Calculated properties

the Hubbard-I limit (on PBEsol, with multiplets scaled to measurement) predicts that half-Heusler GdPdBi has a f-ion valence in the Hubbard-I approximation of 3 and an energy cost of promoting an electron from the occupied bands into the f states within Hubbard-I of 4.9 eV.

the Hubbard-I limit (on PBEsol, with multiplets scaled to measurement) predicts that SmAlO3 in Pnma, orthorhombic has a f-ion valence in the Hubbard-I approximation of 3 and an energy cost of promoting an electron from the occupied bands into the f states within Hubbard-I of 4.2 eV.